Simulation summary

1. SrSc2B2O7 (R32): MACE-MPA-0 (machine-learned potential) (remark: without LO-TO splitting) top zone-centre optical mode 1180 cm⁻¹
2. FePt2Ni (P2/m): DFT-LDA magnetic moment 1.06 μB/atom
3. HfZr2TiSi4 (Pmm2), external pressure of 12 GPa: DFT-LDA maximum distance from Ti to its first-shell neighbors 2.834 Å, change in cell volume -8.828 %
4. BaVS3 (P63/mmc), under +1.5% shear between [0001] and [1-100]: DFT (PBEsol) N(E) within ~0.2 eV of EF 0.721 states/eV per atom, degree of spin polarisation around EF 81.46 %, maximum site-projected spin moment 0.719 Bohr magnetons, strain-induced change in total energy 0.015 meV/atom, τ_shear 0.012 GPa
5. MgSiO3 (R32): r2SCAN meta-GGA (remark: doubtful: it includes the strain energy of another functional's geometry) E_form -2.90 eV per atom; vs measured: MgSiO3 (enstatite, Pbca): formation enthalpy = -1548.9 kJ/mol (298 K)
6. FeAl2O4 (Fd-3m), +1% uniaxial strain along [110]: DFT (PBE) (remark: doubtful: the average over energy may be far from the value at the Fermi level itself, and can even change the other way) N(E) within ~0.4 eV of EF 0.394 states/eV per atom
7. rhombohedral BaTiO3 (R3m), +2% biaxial strain parallel to (0001), zero out-of-plane strain: GW (G0W0@PBEsol) calculated Eg (direct) 4.937 eV; vs measured: unstrained BaTiO3 (tetragonal, P4mm): smallest direct gap = 3.13 eV (single crystal, 298 K, from k^2 extrapolation, optical absorption edge)
8. WMo4C5 (Amm2): DFT (PBEsol) V/N 10.2 Å³ per atom
9. Mo2SeS3, sheet, +0.8% uniaxial strain along a shortest lattice vector: DFT (PBEsol) length of lattice vector a 6.387 Å, cell length b 10.96 Å, mean nearest-neighbor separation 2.409 Å, separation of the outermost nuclei along the surface normal 3.432 Å, d_min(Se–first shell) 2.516 Å, maximum distance from Se to its first-shell neighbors 2.520 Å
10. Li6AsPO8 (P23): HSE06@PBE calculated bandgap energy 6.38 eV
11. Al3NP2 (C222), +2% [100] uniaxial strain, lateral dimensions fixed: DFT (PBEsol) strain-induced change in total energy 3.317 meV/atom, uniaxial normal stress (compression negative) 3.285 GPa
12. BaZn2PAs (P3m1): DFT (PBEsol) calculated density 5.551 g/cc, mean nearest-neighbor separation 2.631 Å, length of lattice vector a 4.173 Å, lattice parameter c 7.418 Å, avg. NN distance at the Ba site (6 neighbors) 3.199 Å
13. Co3O4 (Fd-3m): AM05 magnetic moment 0.00 μB/atom
14. Al6PAs3Sb2 (Pmm2): HSE06 hybrid DFT calculated bandgap energy 1.52 eV
15. Li2RhGaO4 (P-3m1): GW (G0W0@PBE) calculated Eg (direct) 1.617 eV
16. ScIrAs (P-62m): DFT (PBEsol) calculated density 10.72 g/cc, mean nearest-neighbor separation 2.579 Å, length of lattice vector a 6.476 Å, lattice parameter c 3.994 Å, avg. NN distance at the As site (9 neighbors) 2.661 Å
17. Al5P3Sb2 (R3m), lattice parameters set to Al5P3As2 values: DFT (PBE) mean nearest-neighbor separation 2.366 Å, avg. NN distance at the Sb site (4 neighbors) 2.536 Å
18. Co2TeS2O8 (C2/c): PBE+U length of lattice vector a 13.28 Å, cell length b 5.149 Å, lattice parameter c 11.88 Å, angle β between the conventional lattice vectors a and c 100.5 °
19. AgBiPI (R3m): MACE-MPA-0+D3(BJ) (machine-learned potential) E_form -0.12 eV per atom
20. HfZrS4 (P2/m), under +4.5% shear between [010] and [100]: GW (G0W0@PBE) calculated Eg (direct) 1.719 eV
21. Fe3CoNi8 (P2/m): MACE-MPA-0 (machine-learned potential) lowest ω_opt(Γ) (< 0 if imaginary) 114.2 cm⁻¹
22. Ti2Ru2CN (I-4m2): DFT (PBEsol) V/N 11.4 Å³ per atom
23. PtNiGe2 (Pmc21), [010] axis strained uniaxially by +2.4%: PET-OMat-S (machine-learned potential) V/N 15.4 Å³ per atom
24. RuMnO4 (Pmmm), under biaxial strain of -3% in the (001) plane: r2SCAN meta-GGA N(E) within ~0.4 eV of EF 0.295 states/eV per atom, degree of spin polarisation around EF 5.50 %, maximum site-projected spin moment 2.787 Bohr magnetons
25. Ga2Al3N2As3 (Cm): DFT (PBE) E_form -0.43 eV per atom
26. WMoO5 (C2/m), C2/m site ordering, fraction of unlike pairs = 71%: DFT (PBEsol) V/N 13.1 Å³ per atom
27. Fe (Fm-3m): DFT (PBEsol) (remark: doubtful) V/N 9.9 Å³ per atom; vs measured: volume = 11.58 Å³/atom (diffraction)
28. Fe7Pt (Cmmm): optB88-vdW N(E) within ~0.2 eV of EF 0.904 states/eV per atom, degree of spin polarisation around EF -1.60 %, maximum site-projected spin moment 2.683 Bohr magnetons
29. Cs3CeBr6 (Fm-3m), external pressure of 1.5 GPa: DFT (PBEsol) magnetic moment 0.10 μB/atom
30. tetragonal ZrO2: SevenNet-l3i5 (machine-learned potential) V/N 11.7 Å³ per atom; vs measured: volume = 11.13 Å³/atom (diffraction)
31. HfSiC2 (P3m1): rev-vdW-DF2 electron effective mass 0.77 m_0
32. θ-Ni2Si: r2SCAN meta-GGA (remark: doubtful: it includes the strain energy of another functional's geometry) E_form -0.48 eV per atom; vs measured: Ni2Si (δ, orthorhombic, Pnma): formation enthalpy = -33.6 kcal/mol, or -0.486 eV/atom